{"compound": "tetragonal KVCl2F", "space_group": "P4/mmm", "method": "r2SCAN+U", "mean atomic volume [Å^3/atom]": 20.9}
{"compound": "tetragonal V4MnRu3", "space_group": "P4/mmm", "method": "r2SCAN meta-GGA", "mean atomic volume [Å^3/atom]": 13.3}
{"compound": "monoclinic RbAm2F8", "space_group": "C2/m", "method": "r2SCAN meta-GGA", "mean atomic volume [Å^3/atom]": 15.6}
{"compound": "CuPO3F·2H2O", "space_group": "P21/c", "method": "r2SCAN+rVV10", "mean atomic volume [Å^3/atom]": 10.0, "measured": "volume = 10.51 Å³/atom (293 K, diffraction)"}
{"compound": "tetragonal Sr2Pt3GeSi4", "space_group": "P-4m2", "method": "r2SCAN meta-GGA", "mean atomic volume [Å^3/atom]": 18.6}
{"compound": "Sc4FeCu", "space_group": "P4/mmm", "method": "r2SCAN meta-GGA", "mean atomic volume [Å^3/atom]": 19.9}
{"compound": "monoclinic Cs2Pb2SeS2", "space_group": "C2/m", "method": "r2SCAN+rVV10", "mean atomic volume [Å^3/atom]": 34.8}
{"compound": "orthorhombic CsGd2F7", "space_group": "Cmmm", "method": "r2SCAN meta-GGA", "mean atomic volume [Å^3/atom]": 18.6}
{"compound": "orthorhombic MoPd", "space_group": "Pmma", "method": "r2SCAN meta-GGA", "mean atomic volume [Å^3/atom]": 15.0}
{"compound": "TiPdIn", "space_group": "Cmcm", "method": "r2SCAN meta-GGA", "mean atomic volume [Å^3/atom]": 17.4}
{"compound": "triclinic Y4Se7S", "space_group": "P1", "method": "r2SCAN meta-GGA", "mean atomic volume [Å^3/atom]": 22.9}
{"compound": "monoclinic MnNbO4", "space_group": "C2/m", "method": "r2SCAN+U", "mean atomic volume [Å^3/atom]": 12.9}